crystal; space group; system; method; remark; result; observed
Mg5Ta4; #139; -; optB88-vdW; doubtful: it includes the strain energy of another functional's geometry; formation enthalpy 0.2 eV per atom; -
NbO; Pm-3m; Cl substituting for O, 1 in 12; EV93; -; N(E) within ~0.4 eV of EF 0.458 states/eV per atom; -
NaBeP; P4/nmm; -; hybrid DFT (HSE06); -; cell volume per atom 16 A^3/atom; -
Be2H4BNO3F2; R3; neutral Be interstitial, 52-atom cell; r²SCAN+D3(BJ); -; maximum change in position of a host atom 2.245 Å; -
Pd4Ni2Si5Ge3; Cm; -; DFT (PBEsol); -; N(E) within ~0.4 eV of EF 0.337 states/eV per atom; -
LaIr2Ga2; #129; (100) slab, 8.5 Å slab; BLYP; -; work function φ 3.3 eV; -
zinc telluride; #136; -; hybrid DFT (HSE06); -; calculated minimum direct band gap 2.247 eV; ZnTe (F-43m): band gap = 2.26 eV (bulk)
V3SnGe5; C2; -; PET-OMat-S (machine-learned potential); -; "transverse elastic wave velocity in the polycrystal 3.220 km/s; Debye temperature from elastic constants 424.9 K"; -
Y2RuIr3Ga4; #115; neutral v_{Ga} defect (site 2 of 3), supercell size: 30 atoms, reference: pure elements; DFT (PBEsol); -; energy of formation 1.1 eV; -
Ta2Mo3; #123; Nb_{Mo} defect (site 2 of 4), x_Nb = 16.7%; hybrid DFT (HSE06); -; N(E) within ~0.4 eV of EF 0.622 states/eV per atom; -
MgLaZn2In; #119; (100) slab, 8.8 Å slab; DFT (r2SCAN); -; "average nearest-neighbor distance 2.711 Å; separation of the film's two opposite outermost atomic planes 6.684 Å; separation of the closest pair of atoms 2.428 Å"; -
CaIrNiP2; #119; C_{P} defect, substituted fraction x = 1/10; r²SCAN+rVV10+SOC; -; N(E) within ~0.4 eV of EF 0.459 states/eV per atom; -
In4GaAs2Sb3; #44; (100) slab, 8.9 Å slab; mTASK; -; IP 4.7 eV; -
CeRhPb; #189; -; DFT (PBEsol); -; "unit cell dimension a 7.539 Å; lattice parameter c 4.011 Å"; a = 7.671, c = 4.027 Å
CdO; Pm-3n; (111) surface, 5.4 Å film; DFT-LDA; -; CBM depth below vacuum 5.0 eV; -
TiSn3S8; #164; Br_{S} defect (site 3 of 4), substituted fraction x = 1/24; DFT-LDA; doubtful; "cell spin magnetic moment 0.016 μB; maximum local spin moment 0.001 μB"; -